{"formula": "Pt2CuSi", "sg": "P4/mmm", "xc": "DFT-PBEsol", "remark": "without LO-TO splitting", "ω_max(Γ) [cm⁻¹]": 340}
{"formula": "Y2TaNbO8 (yttrium tantalum niobium oxide)", "sg": "C2, no. 5", "xc": "DFT (LDA)", "mean atomic volume [A^3/atom]": 11.6}
{"formula": "Ga2La4Si3Ge3", "sg": "C2, no. 5", "xc": "BEEF-vdW", "electronic DOS in a window of about ±0.4 eV centered on the Fermi energy [states/eV per atom]": 0.456}
{"formula": "Ca3Mg3Ge2O2", "sg": "Fmm2", "xc": "DFT-r2SCAN", "electronic DOS in a window of about ±0.4 eV centered on the Fermi energy [states/eV per atom]": 0.074, "ω_max(Γ) of the simulation cell [cm⁻¹]": 446.5, "ΔE_mix vs. Imma Ca3GeO and Imma Mg3GeO [meV per atom]": 25.62}
{"formula": "TiAgCu4 intermetallic", "sg": "F-43m, no. 216", "xc": "DFT-r2SCAN", "a-axis lattice constant [angstrom]": 6.810, "crystal density [g/cm³]": 8.622, "average distance from each atom to its closest neighbor [angstrom]": 2.546}
{"formula": "zirconium nitride (ZrN)", "sg": "P6_3/mmc, no. 194", "expt.": "ZrN (Fm-3m): Young's modulus 340 GPa (sound velocity); ZrN (cubic rocksalt, Fm-3m): shear modulus 157 GPa", "xc": "DFT-PBEsol", "electronic DOS in a window of about ±0.2 eV centered on the Fermi energy [states/eV per atom]": 0.268, "average Fermi velocity [10⁵ m/s]": 4.962, "Hill shear modulus [GPa]": 157.0, "isotropic Young's modulus in the Voigt–Reuss–Hill (VRH) scheme [GPa]": 393.2, "elastic constant C11 [GPa]": 504.0, "elastic constant C12 [GPa]": 148.1}
{"formula": "ZrSrO2Te", "sg": "P4mm, no. 99", "xc": "DFT-PBEsol", "lowest zone-center optical phonon frequency (negative if imaginary) [cm⁻¹]": 89.42, "mean electronic dielectric constant ε_∞": 6.155, "orientationally averaged refractive index in the long-wavelength limit": 2.481}
{"formula": "Y3ScHf4Ag4 intermetallic", "sg": "Cm, no. 8", "xc": "DFT-PBEsol", "electronic DOS in a window of about ±0.4 eV centered on the Fermi energy [states/eV per atom]": 0.848, "ω_max(Γ) of the simulation cell [cm⁻¹]": 212.7, "ΔE_mix vs. Cmcm ScHfAg and Cmcm YHfAg [meV per atom]": 7.601}
{"formula": "Hf2N2S", "sg": "P6_3/mmc, no. 194", "xc": "rev-vdW-DF2", "computed minimum vertical band gap [eV]": 1.950}
{"formula": "CaLaNi2Si4", "sg": "Amm2", "case": "+3% biaxial strain in the (100) plane, other dimensions held", "xc": "DFT-PBEsol", "lowest zone-center optical phonon frequency (negative if imaginary) [cm⁻¹]": 107.7}
{"formula": "D019 Fe3Sn", "sg": "P63/mmc", "case": "-2.4% biaxial strain in the (0001) plane", "expt.": "unstrained Fe3Sn (P63/mmc): ordered moment 2.27 μB (single crystal, for Fe, 2 K, SQUID saturation magnetisation per Fe)", "xc": "DFT-PBEsol", "electronic DOS in a window of about ±0.2 eV centered on the Fermi energy [states/eV per atom]": 0.590, "spin polarization around the Fermi energy [%]": -24.87, "highest spin magnetic moment among all atomic sites [Bohr magnetons]": 2.201, "total energy per atom referenced to zero strain [meV per atom]": 13.26, "average in-plane normal stress (+ tensile, − compressive) [GPa]": -7.546}
{"formula": "InSc2AlSb4 (indium scandium aluminum antimonide)", "sg": "R3m, no. 160", "case": "on the lattice of InGa2AlSb4", "xc": "AM05", "computed minimum vertical band gap [eV]": 0.992}